Formula, Symmetry, System, expt., Functional, Atomic volume [Å³ per atom]
SnPb3Se4, P4/mmm, +2.4% [110] uniaxial strain, -, GFN1-xTB (tight binding), 26
corundum-type In2O3, -, -, volume 12.61 Å³/atom (diffraction), PET-MAD-S 1.6 (machine-learned potential), 13
orthorhombic ZnSnN2, Pna21, -, -, LDA, 13
Zn3SeTe2, Cmc21, +1.5% biaxial strain in the (001) plane, -, PBE+D3, 28
Pt4GeSi3, Pm, -, -, MACE-MPA-0 (machine-learned potential), 16
MgZnO2, Cm, Cm order with 56% unlike pairs, -, rigid-ion Morse (force field), 12
rutile VO2, P42/mnm, -, volume 9.77 Å³/atom (diffraction), RPBE, 10
ZnHg4S5, R3m, -, -, GGA-PBE, 25